Simulation summary

| crystal | symmetry | system | method | remark | result | experiment |
|---|---|---|---|---|---|---|
| T1-phase NaNbO₃ | No. 63 | -4.5% (001) biaxial strain | DFT-PBEsol | doubtful | direction-averaged hole mass m_h (harmonic mean) 2.159 m₀ | - |
| Cs2PbSnCl6 | P4/m | -1% uniaxial strain along [110] | DFT-PBE | - | direction-averaged hole mass m_h (harmonic mean) 0.221 m₀; strain energy per atom 0.379 meV per atom; uniaxial stress σ (positive in tension) -0.336 GPa | - |
| t-Te | - | - | r2SCAN+D3(BJ) | without LO-TO splitting | ω_max(Γ) 137 cm^-1 | highest zone-centre phonon 142 cm⁻¹ (Raman) |
| ordered W₀.₅Mo₀.₅Se₂ | No. 187 | +1.6% (0001) biaxial strain | rev-vdW-DF2 | - | strain energy per atom 6.731 meV per atom; average in-plane stress (σ_xx + σ_yy)/2 (tensile > 0) 3.297 GPa | - |
| Cr₃Ta₃C₄ | No. 164 | at a pressure of 5 GPa | DFT-PBEsol | - | unit-cell parameter a 3.014 Å; cell length c 14.15 Å; ρ 11.14 g/cm^3; mean nearest-neighbour distance 2.050 Å; mean first-shell distance ⟨R⟩ for the Ta site 2.161 Å | - |
| 2H-AlN | - | - | DFT (LDA) | - | bulk modulus B 205 GPa | bulk modulus 200 GPa |
| WMoS4 | P-6m2 | +1.5% biaxial strain in the (0001) plane | TPSS | - | theoretical band gap 0.63 eV | unstrained WMoS4 (alloy, P63/mmc): band gap 1.4 eV (photoluminescence at ambient conditions) |
| Mg3MnO4 | C2/m | -1.5% uniaxial strain along [001] | DFT-PBEsol | - | maximum local spin moment 4.008 μ_B; strain energy per atom 1.841 meV per atom; uniaxial stress σ (positive in tension) -4.069 GPa | - |
| Zr₄GeSb₇ | No. 6 | -1.6% (001) biaxial strain | DFT-r2SCAN | - | near-Fermi-level density of states (DOS, window half-width ≈ 0.4 eV) 0.254 states/eV per atom; strain energy per atom 7.729 meV per atom; average in-plane stress (σ_xx + σ_yy)/2 (tensile > 0) -3.309 GPa | - |
| wurtzite GaAs | P63mc | - | GFN1-xTB (tight binding) | - | cell volume per atom 24.1 Å3/atom | GaAs (F-43m): volume 22.59 Å³/atom (diffraction) |
| Na₂H₈AsPO₁₀ | No. 6 | at a pressure of 3 GPa | HSE06@PBE | - | theoretical band gap 6.59 eV | - |
| MgCo₆Ge₃Si₃ | No. 187 | at a pressure of 6 GPa | PET-OMAD-S (machine-learned potential) | - | cell volume per atom 11.7 Å3/atom | - |
| Cd3Zn5S8 | P3m1 | - | DFT-r2SCAN | - | direction-averaged hole mass m_h (harmonic mean) 0.638 m₀ | - |
| Si3Ge5 | P-43m | - | PBE0 | - | theoretical minimum direct band gap 1.689 eV | - |
| In3Al2P2Sb3 | Imm2 | - | TPSS | doubtful: it includes the strain energy of another functional's geometry | formation energy from the elements -0.16 eV/atom | - |
| Fe4Ni | Fmmm | - | MACE-MPA-0 (machine-learned potential) | - | formation energy from the elements 0.01 eV/atom | - |